Calculated properties

[MACE-MPA-0 (machine-learned potential)] Hf₂Zr₃CN₄ (R-3m): formation enthalpy = -1.63 eV per atom
[PET-MAD-S 1.6+D3(BJ) (machine-learned potential)] HfPtSe₄ (C2/m), 2D slab, 1 layer: formation enthalpy = -0.88 eV per atom
[PET-OMAD-S (machine-learned potential)] PbGe (F-43m): formation enthalpy = 0.27 eV per atom
[PBEsol] VTaO₄ (I4₁md): formation enthalpy = -2.70 eV per atom
[PBEsol] K₂Na₄MnCl₈ (I4/mmm): formation enthalpy = -1.71 eV per atom
[PET-OMAD-S (machine-learned potential)] InAlAsP (Cm): formation enthalpy = -0.33 eV per atom
[PET-OMat-S (machine-learned potential)] CoFe (P2₁/m): formation enthalpy = -0.01 eV per atom
[AM05] RuOs3GeSn3 (P1): formation enthalpy = 0.21 eV per atom
[AM05] Al₆As₅P (P31m) (remark: doubtful: it includes the strain energy of another functional's geometry): formation enthalpy = -0.41 eV per atom
[PBEsol] MgCdS₂ (R3m): formation enthalpy = -1.01 eV per atom
[MACE-MPA-0 (machine-learned potential)] CsNa3O2 (C2/m): formation enthalpy = -1.20 eV per atom
[PBE] Rb₂PbSnCl₆ (P4/m) (remark: doubtful: it includes the strain energy of another functional's geometry): formation enthalpy = -1.49 eV per atom
[r²SCAN+D4] Bi₂Te₃ (R-3m): formation enthalpy = -0.28 eV per atom; vs experiment: formation enthalpy -79.21 kJ/mol (powder, 298 K, EMF of concentration cells)
[PET-OMat-S (machine-learned potential)] Ti₃NbN₄ (I4/mmm): formation enthalpy = -1.56 eV per atom
[LDA] W3MoSi8 (Cmmm) (remark: doubtful: it includes the strain energy of another functional's geometry): formation enthalpy = -0.46 eV per atom
[r2SCAN] Mo₃Co₂Si₃ (Cmcm): formation enthalpy = -0.34 eV per atom